Calculated properties

ZrNbCN (R3m, no. 160); DFT-PBE; volume per atom 11.8 Å³ per atom
cubic LaAlO3 (Pm-3m), +2.4% biaxial strain in the (001) plane; r2SCAN+rVV10; volume per atom 11.1 Å³ per atom; vs experimental value: unstrained LaAlO3 (Pm-3m): volume = 11.08 Å³/atom (diffraction)